Simulation summary

Cs2TiCl3Br3 (R3m), (11-20) surface, 3.7 Å film by PBEsol -> IP 6.5 eV
NiSi(010) surface (Pmmn, orthorhombic), 6.5 Å thick film by vdW-DF2 -> WF 4.8 eV; vs observed: NiSi (Pnma): work function = 4.82 eV
Ru(001) surface (Fm-3m, cubic), 9.5 Å thick film by PBEsol (remark: doubtful: it includes the strain energy of another functional's geometry) -> surface formation energy 3.5 J m⁻²
ordered WS0.5Se1.5 (Pmn21, orthorhombic), neutral W-site vacancy (next to 3 S and 3 Se), simulation box of 24 atoms by HSE06 -> computed widest DOS gap near the Fermi level EF 0.314 eV, computed HOMO-LUMO energy gap ΔEHL 0.314 eV
ordered W0.5Mo0.5Si2 (Pmmn, orthorhombic) by PBE -> ΔEf -0.4 eV atom⁻¹
Co (Fm-3m, cubic) by PBEsol -> mean atomic volume 10 Å³ per atom; vs observed: volume = 11.13 Å³/atom (diffraction)
zinc-blende GaN(110) surface, 9.7 Å thick film by PBE -> IP 5.7 eV; vs observed: GaN (P63mc): ionisation energy = 7.5 eV (p-type; sum of electron affinity and band gap)
N3Sc2Y(10-10) surface (P-3m1, trigonal), 5.6 Å thick film by PET-OMat-S (machine-learned potential) -> surface formation energy 2.6 J m⁻²
CdZn5S3Se3 (Cm) by LDA -> mean atomic volume 21 Å³ per atom
HfSTe (P3m1, trigonal) by PBE+D3(BJ) -> mean atomic volume 25 Å³ per atom
Cd2SeTe2Zn(010) surface (Imm2, orthorhombic), 8.7 Å thick film by LDA -> surface formation energy 0.4 J m⁻²
MgO(110) surface (Fm-3m, cubic), 7.4 Å thick film by PBEsol -> average distance from each atom to its closest neighbor 2.038 Å, film thickness (nucleus to nucleus) 5.871 Å, smallest interatomic separation 2.010 Å
LaSO (Cmce), (110) surface, 10.9 Å film by r²SCAN -> surface formation energy 1.0 J m⁻²
NbS2Se2W (P-6m2, hexagonal) by r2SCAN+D3(BJ) (remark: doubtful) -> D(E) averaged from about 0.4 eV below to about 0.4 eV above EF 0.402 states/eV per atom
WC-type NTa(11-20) surface, 5.9 Å thick film by PBEsol -> surface formation energy 3.4 J m⁻²
Mg2PdZn(110) surface (Fm-3m, cubic), 9.1 Å thick film by PBE -> average distance from each atom to its closest neighbor 2.736 Å, film thickness (nucleus to nucleus) 7.365 Å, smallest interatomic separation 2.692 Å